| formula | symmetry | case | functional | remark | result | experiment |
|---|---|---|---|---|---|---|
| rhombohedral ordered In₀.₅Al₁.₅O₃ | R3, rhombohedral | - | GGA-PBEsol | - | directional harmonic mean hole mass ⟨1/mh*⟩⁻¹ 2.220 m₀ | - |
| monoclinic IrCoGeSi | P2₁, monoclinic | uniaxially strained by -1% along [001] | r²SCAN | - | strain energy Es 0.296 meV/atom; uniaxial stress (+ tensile, − compressive) -0.744 GPa | - |
| Ni | Im-3m | - | GGA-PBE | - | V/N 10.9 Å³/atom | Ni (Fm-3m): volume = 10.94 Å³/atom (diffraction) |
| SnCuO2 | Pm | at 1.5 GPa | rev-vdW-DF2 | - | V/N 13.6 Å³/atom | - |
| hexagonal MoVS₄ | P-6m2, hexagonal | biaxial ε∥ = +0.5%, (0001) plane | LDA | - | V/N 16.5 Å³/atom | - |
| vacancy-ordered double perovskite Rb₂SnCl₆ | Fm-3m, cubic | uniaxially strained by -3% along [110] | MACE-MPA-0 (machine-learned potential) | - | strain energy Es 1.230 meV/atom; uniaxial stress (+ tensile, − compressive) -0.444 GPa | - |
| tetragonal ordered PbZr₀.₅Ti₀.₅O₃ | I4mm, tetragonal | biaxial ε∥ = +2%, (100) plane | GGA-PBEsol | - | cell length c 8.463 angstrom; density ρ 7.881 g/cm^3; mean NN distance 2.049 angstrom; shortest Ti–X distance (X in the first shell) 1.812 angstrom; maximum first-shell Ti–neighbour separation r_max 2.274 angstrom; strain perpendicular to the (100) plane -1.354 % | - |
| tetragonal ordered Sr₀.₅Ba₀.₅ZrO₃ | I-42m, tetragonal | - | GGA-PBE | - | ΔEf -3.28 eV atom⁻¹ | - |
| Ca2CoGe2O7 | P-421m | - | PBE+U | - | net magnetic moment μ 0.00 Bohr magnetons per atom | - |
| delta-WN | P-6m2 | -1.6% biaxial strain in the (0001) plane | GGA-PBEsol | - | N(E) within ~0.2 eV of EF 0.495 states/eV per atom; average band velocity magnitude at EF 7.442 10⁵ m/s; strain energy Es 12.71 meV/atom; mean in-plane stress σ∥ (positive = tensile) -12.49 GPa | - |
| CuAu-ordered CuInS2 | P-4m2 | - | r²SCAN | - | Debye temperature ΘD from the average sound velocity 288.8 K | CuInS2 (I-42d): Debye temperature = 264 K (bulk) |
| NbMoSe₂Te₂ | - | two-dimensional structure | LDA | doubtful | workfunction 5.19 eV | - |